{"formula": "Ho5Mg3P5S2", "sg": "P3m1", "xc": "r2SCAN", "density [g/cm³]": 5.73, "energy above competing phases [meV/atom]": 74, "states at Fermi level [per eV per atom]": 0.19}
{"formula": "Br1 Nb1 Se1", "sg": "R3m", "xc": "r2SCAN+D4", "remark": "the magnetic order is undecided", "net moment [μB per atom]": 0.2}
{"formula": "Al1 O4 W1", "sg": "C2/m", "xc": "r2SCAN", "electronic permittivity": 5.28, "lowest optical vibration at Γ [cm⁻¹]": 158, "highest vibration at Γ, with the longitudinal shift [cm⁻¹]": 898, "mean frequency of the polar vibrations [cm⁻¹]": 248}
{"formula": "Be2 F5 Li1", "sg": "C2/c", "xc": "r2SCAN+rVV10", "calculated band gap [eV]": 8.6}
{"formula": "Ge1 Mo1 O4", "sg": "I4_1/a", "xc": "r2SCAN", "volume [Å³ per atom]": 13}
{"formula": "O6 Sb1 Sr2 Tl1", "sg": "R-3", "xc": "r2SCAN", "energy of formation [eV per atom]": -2.1}
{"formula": "ThCr2Si2-type SrCo2Si2", "xc": "PBEsol", "resistivity at 300 K of a square wire 8 nm wide [μΩ cm]": 26.4}
{"formula": "Li2PdAt6", "sg": "P-31m", "xc": "HSE06", "calculated band gap [eV]": 0.7}
{"formula": "Ag1 As1 O1 Th1", "sg": "P4/nmm", "xc": "r2SCAN", "shear modulus [GPa]": 60, "Young's modulus [GPa]": 153}
{"formula": "S3 Sr2 Th1", "sg": "C2/m", "case": "wavelength: 633, thickness: 200", "xc": "PBEsol, from the optical spectrum", "plasma energy of the free electrons [eV]": 3.61}
{"formula": "Li3VO4", "sg": "P-43m", "xc": "HSE06", "calculated least direct gap [eV]": 5.55, "observed": "Li3VO4 (Pmn21): optical gap = 3.87 eV (single crystal, UV-visible transmission edge)"}
{"formula": "wurtzite AgI", "xc": "r2SCAN", "largest coupling k² of a plate's longitudinal thickness vibration [%]": 2.4, "largest longitudinal piezoelectric strain coefficient d [pC/N]": 16.5, "largest longitudinal piezoelectric stress coefficient [C/m²]": 0.24, "largest longitudinal piezoelectric voltage coefficient g [mV m/N]": 256.0, "hydrostatic piezoelectric coefficient [pC/N]": 0.9, "largest piezoelectric shear coefficient of any cut [pC/N]": 27.9}
{"formula": "F6 K1 Li2 Y1", "sg": "Fm-3m", "xc": "HSE06", "electronic permittivity": 2.42, "lowest optical vibration at Γ [cm⁻¹]": -257, "highest vibration at Γ, with the longitudinal shift [cm⁻¹]": 631}
{"formula": "B2 Ba1 Hf1 O6", "sg": "R-3c", "xc": "r2SCAN", "volume [Å³ per atom]": 13, "observed": "B2 Ba1 Hf1 O6 (R3c): volume = 13.00 Å³/atom (295 K, diffraction)"}
{"formula": "Bi1 Mg1", "sg": "P4/nmm", "xc": "r2SCAN, for the best-conducting or the mean polarisation", "energy of the lowest plasmon for the best-conducting or the mean polarisation [eV]": 13.11}
{"formula": "Hf3 Ir1", "sg": "I-42m", "xc": "PBEsol", "lowest plasma frequency of any direction [eV]": 1.67, "highest plasma frequency of any direction [eV]": 2.35, "root-mean-square Fermi velocity [10⁵ m/s]": 1.58, "resistivity times mean free path [10⁻¹⁶ Ω m²]": 23.0, "resistivity times mean free path, along the best axis [10⁻¹⁶ Ω m²]": 15.7, "resistivity times mean free path, along the worst axis [10⁻¹⁶ Ω m²]": 29.8}
{"formula": "Cd2SnSe3", "sg": "R3m", "xc": "LDA", "energy of formation [eV per atom]": -0.5}
{"formula": "Ca1 F6 Sn2", "sg": "Fmm2", "xc": "r2SCAN+rVV10, an upper bound", "depth of the polar well [meV per atom]": 57.2, "barrier to reversing the polarisation [meV per atom]": 57.2}
{"formula": "B2 Ru3 Y1", "sg": "P6/mmm", "xc": "r2SCAN", "energy of formation [eV per atom]": -0.5}
{"formula": "rock-salt CuCl", "xc": "r2SCAN", "volume [Å³ per atom]": 16, "observed": "CuCl (P63mc): volume = 21.25 Å³/atom (diffraction)"}
{"formula": "La1 Lu5 Rh2 Ru2", "sg": "P4/mmm", "xc": "r2SCAN", "volume [Å³ per atom]": 21}
{"formula": "F1 O2 V1", "sg": "P2_1/m", "xc": "r2SCAN+rVV10", "net moment [μB per atom]": 0.0}
{"formula": "Cl1 Nb1 O4", "sg": "C2", "xc": "r2SCAN+rVV10", "lowest optical vibration [cm⁻¹]": 42, "highest vibration at Γ, with the longitudinal shift [cm⁻¹]": 886, "total width of the hyperbolic ranges [cm⁻¹]": 694, "lowest polar vibration [cm⁻¹]": 42}
{"formula": "TlAgCdSe2", "sg": "I-4m2", "xc": "an optimally tuned hybrid (PBE-based)", "tuned share of exact exchange at short range [%]": 25.5, "spread of the Wannier function that it's tuned on [Å²]": 3.02}